{"formula": "LaPdSn4", "sg": "Cmcm", "xc": "PET-OMAD-S (machine-learned potential)", "volume [Å³ per atom]": 25}
{"formula": "Ga4AlN2As3", "sg": "R3m", "case": "at a pressure of 10 GPa", "xc": "rMS-RPBEl", "volume [Å³ per atom]": 16}
{"formula": "Pt2B", "sg": "P4/mmm", "xc": "MS-B86bl", "energy of formation [eV per atom]": -0.1}
{"formula": "Sr2HfTiO6", "sg": "I4/m", "xc": "SG4", "remark": "doubtful", "mean electron mass [electron masses]": 0.73}
{"formula": "Ag4InSn2Sb", "sg": "I4/mmm", "xc": "DFT (r2SCAN)", "volume [Å³ per atom]": 24}
{"formula": "Rb3K2LiAs2", "sg": "R-3m", "xc": "PET-OMat-S+D3(BJ) (machine-learned potential)", "remark": "without LO-TO splitting", "top optical phonon [cm⁻¹]": 485}
{"formula": "C9H5N", "sg": "P-1", "case": "at 4 GPa", "xc": "r²SCAN+D3(BJ)", "lattice constant a [Å]": 3.436, "lattice constant b [Å]": 8.230, "lattice constant c [Å]": 9.891, "density [g/cm³]": 1.591, "mean distance to the nearest neighbour [Å]": 1.144, "shortest distance from C to its first shell of neighbours [Å]": 1.077}
{"formula": "FeMn3Pd3", "sg": "P1", "xc": "DFT (LDA)", "density of states within about 0.4 eV of the Fermi level [states/eV per atom]": 1.071, "largest spin moment on one atom [μB]": 3.480}
{"formula": "ScAu4As2", "sg": "P42/mnm", "xc": "DFT (r2SCAN)", "energy of formation [eV per atom]": -0.2}
{"formula": "KFeO6Cl", "sg": "P312", "case": "at a pressure of 5 GPa", "xc": "hybrid DFT (HSE06)", "net moment [μB per atom]": 0.2}
{"formula": "Ba2SnTe3", "sg": "P-3m1", "xc": "hybrid DFT (HSE06)", "computed band gap [eV]": 1.9}
{"formula": "Al3Cu3SeS5", "sg": "P31m", "xc": "hybrid DFT (HSE06)", "computed smallest direct gap [eV]": 2.398, "hole mass (harmonic mean over directions) [m_e]": 0.968}
{"formula": "ZnS", "sg": "P63mc", "case": "at a pressure of 2.5 GPa", "xc": "MACE-MPA-0 (machine-learned potential)", "volume [Å³ per atom]": 20, "experimental value": "ZnS (16-layer polytype, P63mc) at ambient pressure: volume = 19.78 Å³/atom (diffraction)"}
{"formula": "Mg2ScAs2", "sg": "P-3m1", "case": "-2% equibiaxial strain in (10-10)", "xc": "r²SCAN+D3(BJ)", "density of states within about 0.2 eV of the Fermi level [states/eV per atom]": 0.433, "energy relative to the unstrained cell [meV/atom]": 6.549, "mean in-plane stress, positive in tension [GPa]": -2.669}
{"formula": "Ni7Ga", "sg": "I4/mmm", "xc": "DFT (PBEsol)", "elastic constant C13 [GPa]": 182.0, "elastic constant C33 [GPa]": 295.7, "elastic constant C44 [GPa]": 134.0, "largest spin moment on one atom [μB]": 0.490, "Poisson's ratio (Hill average)": 0.309, "longitudinal speed of sound in a polycrystal [km/s]": 6.094}
{"formula": "FeCo2Zn", "sg": "Fm-3m", "xc": "HISS", "volume [Å³ per atom]": 13}